{"compound": "4H-tin disulfide", "space_group": "P63mc", "system": "2D form, 3 layers", "experimental value": "bulk SnS2 (CdI2 type, P-3m1): smallest direct gap 2.88 eV (single crystal, forbidden direct transitions, optical absorption)", "method": "DFT (LDA)", "computed direct gap E_g,dir [eV]": 1.395}
{"compound": "SnPtS4", "space_group": "P2/m", "system": "sheet, 1 layer", "method": "HSE06@PBE", "computed direct gap E_g,dir [eV]": 2.578}
{"compound": "InGaO3", "space_group": "R-3", "system": "(0001) surface, 9.5 Å film", "experimental value": "bulk InGaO3 (β-Ga2O3 type, C2/m): band gap 3.3 eV (approximate)", "method": "DFT-PBEsol", "computed direct gap E_g,dir [eV]": 1.727}
{"compound": "alpha-Ga2O3", "space_group": "R-3c", "experimental value": "smallest direct gap 5.3 eV (α (corundum))", "method": "HSE06@PBE", "computed direct gap E_g,dir [eV]": 4.636}
{"compound": "beta-silicon nitride", "system": "(0001)-oriented surface, 5.8 Å film", "experimental value": "bulk Si3N4 (cubic spinel, Fd-3m): band gap 4.8 eV (powder, soft X-ray absorption and emission spectroscopy)", "method": "HSE06@PBE", "computed direct gap E_g,dir [eV]": 3.724}
{"compound": "In2SeS", "space_group": "P-3m1", "system": "2D form, 2 layers", "method": "DFT (LDA)", "computed direct gap E_g,dir [eV]": 1.092}
{"compound": "half-Heusler HfNiSi", "method": "DFT-PBE", "computed direct gap E_g,dir [eV]": 1.188}
{"compound": "zinc selenate", "space_group": "P2/c", "method": "DFT-PBEsol", "computed direct gap E_g,dir [eV]": 0.675}